First-principles data

Ti₂NbVN₄ [R3m] | RPBE (remark: doubtful: it includes the strain energy of another functional's geometry) | energy of formation -1.15 eV/atom
Sb2CoFeO6 [R3] | PET-OMat-S (machine-learned potential) | shear modulus (Hill average) 37.51 GPa | Young's modulus (Hill average) 97.05 GPa | elastic constant C11 185.0 GPa | elastic constant C12 85.44 GPa | elastic constant C13 24.60 GPa | elastic constant C33 111.8 GPa
vacancy-ordered double perovskite potassium hexabromostannate [Fm-3m] | SevenNet-0 (machine-learned potential) | volume 35.2 Å³/atom
Sn₃Si₅ [P3m1] | PET-MAD-S 1.6 (machine-learned potential) (remark: without LO-TO splitting) | top optical phonon 454 cm-1
Ru₂Ir₅Co₅ [P3m1], +2% biaxial strain in the (10-10) plane | DFT-PBEsol | lattice constant c 25.21 Å | density 15.59 g/cm³ | mean distance to the nearest neighbour 2.554 Å | shortest distance from Co to its first shell of neighbours 2.468 Å | longest distance from Co to its first shell of neighbours 2.710 Å | strain normal to the (10-10) plane -1.256 %
Cd₂ZnS₃ [Imm2], at 3 GPa | HSE06@PBE | computed smallest direct gap 2.303 eV
HfSnO4 [Cmmm], +2.4% biaxial strain in the (001) plane | CHGNet 0.3.0+D3(BJ) (machine-learned potential) | energy relative to the unstrained cell 12.06 meV/atom | mean in-plane stress, positive in tension 6.279 GPa
InSb₃Se₃Te₃, two-dimensional (2D) nanosheet | HSE06@PBE | computed band gap 0.85 eV
MgHgS2 [R3m] | DFT-PBEsol | energy of formation -0.79 eV/atom
HfW3O8 [C2/m] | DFT-PBE | bulk modulus 259 GPa
Ir₄Pd₄GeSi₇ [Pm] | PET-OMat-S (machine-learned potential) | energy of formation -0.61 eV/atom
Sc2O3 [P-3m1] | GW (G₀W₀@PBEsol) | computed band gap 5.48 eV; vs expt.: Sc2O3 (Ia-3): band gap = 6.0 eV (approximate)
ZnSnN2 [R-3m] | DFT-PBEsol | hole mass (harmonic mean over directions) 0.626 m_e
Heusler Co₂MnSi | DFT (LDA) (remark: doubtful) | density of states within about 0.2 eV of the Fermi level 0.421 states/eV per atom | mean Fermi velocity 3.961 10⁵ m/s | spin polarisation near the Fermi level 41.02 %
CuNiAlF₆ [P321] | DFT-r2SCAN | largest spin moment on one atom 1.710 μB
BiAuH2F2 [R3m] | PBE+D3(BJ) | lattice constant a 3.491 Å | lattice constant c 26.01 Å | mean distance from the Bi site to its 7 nearest neighbours 2.256 Å
lithium niobate (LiNbO₃) [C2/m], +1% biaxial strain in the (001) plane | DFT-PBE | computed smallest direct gap 3.697 eV; vs expt.: unstrained LiNbO3 (R3c): smallest direct gap = 3.8 eV (single crystal, optical absorption)
tr6-calcium digermanide | DFT-PBEsol | lattice constant a 3.991 Å | lattice constant c 29.90 Å | density 4.478 g/cm³ | mean distance to the nearest neighbour 2.685 Å | shortest distance from Ca to another atom 2.982 Å; vs expt.: a = 3.949, c = 30.72 Å (C12)
ScAl₃N₄ [Cm], +2% biaxial strain in the (100) plane, other dimensions held | DFT-PBE | hole mass (harmonic mean over directions) 2.853 m_e | energy relative to the unstrained cell 11.59 meV/atom | mean in-plane stress, positive in tension 7.888 GPa
CsLuScCAs [P4₂mc] | DFT-PBEsol | density 4.827 g/cm³ | mean distance to the nearest neighbour 2.606 Å | lattice constant a 4.507 Å | lattice constant c 14.89 Å
Ti₂Nb₃N₅ [R-3m], -0.5% biaxial strain in the (11-20) plane | MACE-MPA-0 (machine-learned potential) | energy relative to the unstrained cell 0.735 meV/atom | mean in-plane stress, positive in tension -2.286 GPa
In₃GaN₄ [Pm] | DFT-r2SCAN | volume 14.5 Å³/atom
Ga2InAlP4 [P3m1], P3m1 order with 10% unlike pairs | PET-OMat-S (machine-learned potential) | energy of formation -0.40 eV/atom
strontium aluminum niobate (Sr₂AlNbO₆) [P4/mmm] | PET-OMat-S (machine-learned potential) | elastic constant C44 105.2 GPa | Poisson's ratio (Hill average) 0.235 | longitudinal speed of sound in a polycrystal 7.632 km/s | transverse speed of sound in a polycrystal 4.492 km/s | elastic Debye temperature 639.3 K
In₄TeSeS₂ [P3m1] | PBE+D3(BJ) | elastic constant C33 36.99 GPa | elastic constant C44 8.55 GPa
LaBiFe₂O₆ [R3], +1.6% biaxial strain in the (0001) plane, other dimensions held | DFT-HSE06 | largest spin moment on one atom 4.060 μB
SnSi5C6 [P3m1] | HSE06@PBE | computed band gap 1.79 eV
TiPtSi [F-43m], +1% uniaxial strain along [001], other dimensions held | DFT-PBE | static permittivity 23.7
Co₃In₂S₂ [R-3m] | DFT-PBEsol | lattice constant a 5.237 Å | lattice constant c 13.38 Å | density 7.375 g/cm³ | mean distance to the nearest neighbour 2.279 Å; vs expt.: a = 5.318, c = 13.665 Å (295 K, powder neutron diffraction)
FeCoPtNi [Pmmm], +1.5% biaxial strain in the (001) plane, other dimensions held | DFT-PBE | mean distance to the nearest neighbour 2.622 Å | shortest distance from Ni to its first shell of neighbours 2.622 Å | longest distance from Ni to its first shell of neighbours 2.635 Å
CdHgSeTe [I-4m2] | DFT-PBE | volume 33.4 Å³/atom
PtFe [Pm-3m] | DFT-PBE (remark: not the ground state) | energy of formation -0.05 eV/atom; vs expt.: PtFe (P4/mmm): formation enthalpy = -46 kJ/mol (high-temperature direct synthesis calorimetry)